DFT results

| compound | space group | case | experiment | theory | remark | result |
|---|---|---|---|---|---|---|
| CsZnCdBO₃Cl₂ | R3 | at 1 GPa | - | DD-r²SCANH | - | computed lowest direct bandgap 7.609 eV |
| ordered BeCl₁.₅I₀.₅ | Cm | - | - | MACE-MPA-0+D3(BJ) (machine-learned potential) | without LO-TO splitting | highest optical phonon frequency at Γ 668 cm-1 |
| SrIr₂O₆ | P3̄1m | +2.25% uniaxial strain along [0001], other dimensions held | - | HSE06 | - | magnetic moment 0.44 μB/atom |
| CB4Cl6O | R3m | - | - | HSE06+BSE | - | binding energy E_bind of the lowest momentum-direct exciton 2.360 eV; optical gap (lowest bright exciton) 3.614 eV; refractive index at λ = 589 nm from the Bethe–Salpeter equation 1.877 |
| CdLa2MnO6 | R3 | R3 order with 57% unlike pairs | - | HSE06 | - | crystallographic density Dx 6.782 g/cm³; mean nearest-neighbour distance 2.027 Å; unit-cell edge length a 5.747 Å; length of lattice vector c 27.79 Å |
| CrFe₃ | P6₃/mmc | - | - | v2-sregTM | doubtful | magnetic moment 0.30 μB/atom |
| In₅AlGa₂PAs₇ | Pm | -1.5% biaxial strain in the (100) plane | - | HSE06 | - | computed lowest direct bandgap 0.870 eV; ΔE vs. the undeformed cell 4.864 meV/atom; average in-plane stress (tensile positive) -2.019 GPa |
| SbTeBr | P3m1 | on the lattice of SbSeBr | - | rev-vdW-DF2 | - | threshold energy for strong absorption (10 per micrometer) 1.479 eV; reflectance at 589 nm 50.28 %; refractive index at 589 nm 5.075; Im(ñ) at 589 nm 1.979; refractive index at 193 nm 0.882; Im(ñ) at 193 nm 1.317 |
| Pb₄GeS₂Se₃ | R3̄m | -1% biaxial strain in the (11-20) plane | - | SevenNet-l3i5 (machine-learned potential) | - | ΔE vs. the undeformed cell 1.511 meV/atom; average in-plane stress (tensile positive) -0.894 GPa |
| ZnAuAlTe4 | I-4 | - | - | AM05 | doubtful: it includes the strain energy of another functional's geometry | formation energy from the elements -0.05 eV atom⁻¹ |
| CaY₂TiP₄ | P2/m | - | - | r²SCAN | - | formation energy from the elements -1.46 eV atom⁻¹ |
| MgMnSi | P4/nmm | +2.4% uniaxial strain along [001] | - | rVV10 | - | V/N 15.8 Å³/atom |
| CsNa₂SbSe₄ | I4̄2m | +1.6% uniaxial strain along [100] | - | PBEsol+D3(BJ) | - | harmonic average of the effective mass of holes over crystal directions 3.200 m₀ |
| YCoAlGa | Cmc2₁ | - | - | PET-OMat-S (machine-learned potential) | - | V/N 17.6 Å³/atom |
| B₃NAs₂ | P3m1 | - | - | HSE06 | doubtful: it includes the strain energy of another functional's geometry | formation energy from the elements 0.12 eV atom⁻¹ |
| ThSi2-type yttrium disilicide | - | - | - | r²SCAN | - | bulk modulus B0 92 GPa |
| rhombohedral perovskite lanthanum orthochromite | - | - | - | PBEsol | doubtful | electron band mass 0.83 m₀ |
| BeAs₂ | C2/c | -1.6% biaxial strain in the (001) plane | - | LAK | - | harmonic average of the effective mass of holes over crystal directions 0.219 m₀ |
| Hf₃FeRh₂ | P4/mmm | - | - | MACE-MPA-0 (machine-learned potential) | - | V/N 16.8 Å³/atom |
| Pb₄Bi₄Se₅Te₅ | Pm | +2.4% biaxial strain in the (001) plane | - | r²SCAN+rVV10 | - | V/N 32.4 Å³/atom |
| Ag₂CdSnTe₄ | I4̄2m | +1% uniaxial strain along [001] | - | M11 | - | computed band gap 4.51 eV |
| TiTaMoIr | F-43m | - | - | HSE06 | - | softest optical mode frequency at q = 0 (negative if unstable) 164.4 cm-1 |
| Sn4PbSiN2 | P2/m | - | - | HISS | without LO-TO splitting | highest optical phonon frequency at Γ 476 cm-1 |
| BeCdHgSe₃ | Cm | - | - | MACE-MPA-0 (machine-learned potential) | - | V/N 25.3 Å³/atom |
| Sr₄CdS₅ | I4/mmm | - | - | PBEsol | - | bulk modulus B0 55 GPa |
| Fe3B | I-42m | -1.2% biaxial strain in the (100) plane | - | r²SCAN | - | magnetic moment 1.66 μB/atom |
| L21 TiCo₂Al | - | - | ordered moment 0.35 μB (for Co) | LDA+SOC | - | density of states N(E) averaged over approximately EF ± 0.2 eV 0.787 states/eV per atom; largest local spin magnetic moment μ_spin 0.343 μ_B; largest magnitude of the atomic orbital moment μL 0.007 μ_B |
| KPH | P1 | +1.5% uniaxial strain along [100] | - | vdW-DF2 | doubtful | harmonic average of the effective mass of holes over crystal directions 2.400 m₀ |
| Si₄AsN₃O₂ | Cc | P1 order with 31% unlike pairs | - | PBEsol | - | electron band mass 1.76 m₀ |
| Li₇Nb₁₂O₂₄ | P1̄ | - | - | r²SCAN | - | density of states N(E) averaged over approximately EF ± 0.4 eV 0.365 states/eV per atom |
| rutile MgF2 | P42/mnm | +3% biaxial strain in the (110) plane, other dimensions held | unstrained MgF2 (P42/mnm): optical gap 11.8 eV (single crystal, approximate one-photon absorption edge) | HSE06 | - | computed lowest direct bandgap 9.025 eV |
| Pb₅MgSeTe₅ | P3m1 | - | - | LAK | doubtful: it includes the strain energy of another functional's geometry | formation energy from the elements -0.54 eV atom⁻¹ |